DFT results

In the lab, ZnO (P63mc) shows a static permittivity of 9 (300 K, bulk). With DFT-PBEsol, we obtain for ZnO (space group P4<sub>2</sub>/mnm, #136) (remark: doubtful) a static dielectric constant of 10. With SevenNet-0 (machine-learned potential), we obtain for ScHf<sub>2</sub>Nb (space group Pmm2, #25) (remark: doubtful: it relaxed to a cell whose proportions differ from the given one's by over 8%) a lowest optical phonon at the zone centre (negative if imaginary) of 43.40 cm⁻¹. With SevenNet-l3i5 (machine-learned potential), we obtain for Cs2LiOs2O6 (space group R-3) (remark: doubtful: it relaxed to a cell whose proportions differ from the given one's by over 8%) a lowest optical phonon at the zone centre (negative if imaginary) of 31.34 cm⁻¹. Calculations on HfMnSi<sub>2</sub> (space group Immm, #71) with DFT-PBE yield a volume of 14 Å³ per atom. With rVV10, we obtain for Pb<sub>3</sub>BrI<sub>5</sub> (space group P3m1, #156) a formation energy of -1.0 eV per atom. With mBJ, we obtain for In2YAlN4 (space group P1) an electron effective mass of 0.25 electron masses. Calculations on Sc<sub>2</sub>InN<sub>3</sub> (space group P-3m1, #164) ((0001) biaxial strain, ε = +1%) with DFT (LDA) yield a calculated smallest direct gap of 2.107 eV. With DFT-PBEsol, we obtain for CuInW<sub>2</sub>O<sub>8</sub> (space group C2/c, #15) ((100) biaxial strain, ε = -1.2%) (remark: doubtful) an electron effective mass of 1.08 electron masses. Calculations on VReSTe<sub>3</sub> (space group P3m1, #156) with PBE+D3(BJ) yield a density of states within about 0.2 eV of the Fermi level of 0.846 states/eV per atom. Calculations on SnSi<sub>2</sub>Ge<sub>3</sub> (space group I-4m2, #119) ((001) biaxial strain, ε = -1.5%) with PBE0 (remark: doubtful: the step to a band edge, which was taken from another method's bands, may not hold here) yield a calculated smallest direct gap of 1.529 eV. Calculations on wurtzite GaAs (space group P63mc) with DFT-PBE yield a lowest optical phonon at the zone centre (negative if imaginary) of 56.28 cm⁻¹. With DFT-PBE, we obtain for Al3P2As (space group P3m1) an elastic constant C13 of 38.83 GPa, an elastic constant C33 of 154.2 GPa, an elastic constant C44 of 39.34 GPa, a Poisson's ratio (Hill average) of 0.258, a Vickers hardness (empirical estimate) of 6.731 GPa and a longitudinal speed of sound in a polycrystal of 7.017 km/s. Calculations on TaWCo<sub>6</sub> (space group P4/mmm, #123) with DFT (LDA) yield a density of states within about 0.2 eV of the Fermi level of 0.967 states/eV per atom. Calculations on Fe3Ni4Hg (space group Pmmm) (+1.6% biaxial strain in the (001) plane) with WC yield a magnetic moment of 1.3 μB per atom. Calculations on Hf2Zr2SnS10 (space group P-3m1) (+1.5% biaxial strain in the (0001) plane, other dimensions held) with PBE0@PBE yield a calculated band gap of 2.5 eV. In the lab, unstrained AlCl3 (C2/m) shows a volume of 22.09 Å³/atom (diffraction). With PBE+D3(BJ), we obtain for AlCl₃ (aluminium chloride) (space group #12) ((001) biaxial strain, ε = +1.5%) a volume of 23 Å³ per atom. Experimentally, In0.5Ga0.5N (alloy, wurtzite, P63mc) has a band gap of 1.75 eV (film, 295 K, optical absorption). With HSEsol, we obtain for InGaN2 (space group P3m1) a calculated band gap of 1.2 eV. Experiment gives unstrained HfO2 (phase not stated) a band gap of 5.55 eV. Calculations on HfO2 (space group P42/nmc) (-3.6% biaxial strain in the (100) plane) with DFT-PBEsol yield a calculated band gap of 4.3 eV. With BLYP, we obtain for B4AlNSb4 (space group R3m) (remark: doubtful: it includes the strain energy of another functional's geometry) a formation energy of 0.2 eV per atom. With GLLB-SC, we obtain for an atomically thin sheet of GeS a hole mass (harmonic mean over directions) of 0.728 m_e. With RPBE, we obtain for Pb<sub>2</sub>TiMnO<sub>6</sub> (space group P4/mmm, #123) a volume of 12 Å³ per atom. Calculations on Li6PAs (space group P-6m2) with AM05 yield a hole mass (harmonic mean over directions) of 0.527 m_e. With hybrid DFT (HSE06), we obtain for an atomically thin sheet of ordered MoSe<sub>0.5</sub>Te<sub>1.5</sub> (-1% uniaxial strain along the shortest lattice vector) (remark: doubtful) an electron affinity of 3.8 eV. Calculations on Ca<sub>2</sub>Cr<sub>2</sub>O<sub>5</sub> (space group Pbam, #55) with r2SCAN+rVV10 (remark: not the ground state) yield a magnetic moment of 0.7 μB per atom.